{"formula": "tetragonal BiAlSr2O6", "sg": "#123", "xc": "PBEsol", "atomic volume [Å3/atom]": 13}
{"formula": "SnPtS4", "sg": "P3m1", "case": "-2.4% uniaxial strain along [11-20]", "xc": "GW (G₀W₀@LDA)", "calculated Eg^dir [eV]": 2.105}
{"formula": "YCrO3", "sg": "Pnma", "case": "+1% biaxial strain in the (100) plane", "xc": "PBE", "remark": "not the ground state", "net magnetization [μ_B/atom]": 0.6}
{"formula": "SnGe3Se4", "sg": "Pm", "case": "+2% uniaxial strain along [100], other dimensions held", "xc": "LDA", "strain energy [meV atom⁻¹]": 1.262, "uniaxial stress σ (positive in tension) [GPa]": 0.854}
{"formula": "TaSi7C4Ge4", "sg": "P3m1", "xc": "rev-vdW-DF2", "atomic volume [Å3/atom]": 15}
{"formula": "AlBO3", "sg": "R-3c", "case": "on the lattice of GaBO3", "xc": "PBE", "static εr": 12}
{"formula": "orthorhombic VCd2O4", "sg": "#69", "case": "at the lattice parameters of Cd2MnO4", "xc": "PBE", "calculated E_gap [eV]": 0.0}
{"formula": "InCl", "sg": "Cmcm", "case": "-2.4% uniaxial strain along [010]", "experiment": "unstrained InCl (P213): volume = 29.56 Å³/atom (diffraction)", "xc": "PET-OMAD-S (machine-learned potential)", "atomic volume [Å3/atom]": 27}
{"formula": "trigonal Sn3Ag2", "sg": "#164", "case": "uniaxial [11-20] strain of -1%", "xc": "vdW-DF", "DOS near EF (about ±0.2 eV) [states/eV per atom]": 0.442}
{"formula": "trigonal TiGeSi2O8", "sg": "#156", "case": "external pressure of 15 GPa", "xc": "PBEsol+U", "remark": "doubtful", "reciprocal of the direction-averaged inverse hole effective mass [m_e]": 1.774}
{"formula": "trigonal AsGaN2", "sg": "#156", "case": "at the lattice parameters of InGaN2", "xc": "MACE-MPA-0 (machine-learned potential)", "remark": "without LO-TO splitting", "highest phonon wavenumber at q = 0 (without LO–TO splitting) [cm^-1]": 534}
{"formula": "monoclinic AlAgAs2P2", "sg": "#5", "xc": "PBEsol", "bulk modulus K [GPa]": 58}
{"formula": "CdPO3", "sg": "R3", "case": "+1.2% uniaxial strain along [0001]", "xc": "PBE", "calculated E_gap [eV]": 1.4}
{"formula": "cubic Ag2O (argentous oxide)", "sg": "#225", "experiment": "Ag2O (Pn-3m): density = 7.14 g/cm³ (298 K)", "xc": "PBE", "crystallographic density Dx [g cm⁻³]": 7.941, "mean nearest-neighbour (NN) spacing [Å]": 2.506, "unit-cell edge length a [Å]": 5.787, "mean bond length between the O site and its 8 nearest neighbours [Å]": 2.506}
{"formula": "cubic WNiSrBaO6", "sg": "#216", "xc": "mBJ", "largest on-site spin moment [μB]": 1.807}
{"formula": "orthorhombic Ga4P3As", "sg": "#38", "xc": "r²SCAN", "static εr": 12}
{"formula": "RuCuGa2", "sg": "P4/mmm", "case": "at 6 GPa", "xc": "PBE", "DOS near EF (about ±0.2 eV) [states/eV per atom]": 0.315, "Fermi velocity averaged over the Fermi surface [10⁵ m/s]": 6.296}
{"formula": "cubic HgNdMgLi", "sg": "#216", "xc": "PBEsol", "remark": "not the ground state", "net magnetization [μ_B/atom]": 1.0}
{"formula": "L12 La3In", "sg": "Pm-3m", "case": "+1% biaxial strain in the (110) plane", "experiment": "unstrained La3In (Pm-3m): volume = 32.88 Å³/atom (diffraction)", "xc": "PBE", "atomic volume [Å3/atom]": 33}
{"formula": "monoclinic Ti2ZrHfO8", "sg": "#8", "case": "uniaxial [010] strain of -3%", "xc": "r²SCAN", "lowest optical phonon frequency at Γ (imaginary shown as negative) [cm^-1]": 99.93, "ε∞ (isotropic average)": 4.508, "polarization-averaged long-wavelength refractive index": 2.123}
{"formula": "half-Heusler zirconium nickel stannide", "case": "+2% biaxial strain in (001), no Poisson relaxation", "xc": "PBEsol", "strain energy [meV atom⁻¹]": 14.27, "mean in-plane normal stress in the tension-positive convention [GPa]": 5.936}
{"formula": "rhombohedral GaSc4N5", "sg": "#166", "xc": "LDA", "remark": "doubtful: the gap is so narrow that the bands may be inverted", "average electron effective mass [m_e]": 0.28}
{"formula": "Mo2SSe3", "case": "2D slab", "xc": "RPBE", "remark": "doubtful", "electron affinity χ [eV]": 3.5}
{"formula": "monoclinic AlGaIn2Se6", "sg": "#8", "xc": "PBE", "reciprocal of the direction-averaged inverse hole effective mass [m_e]": 0.921}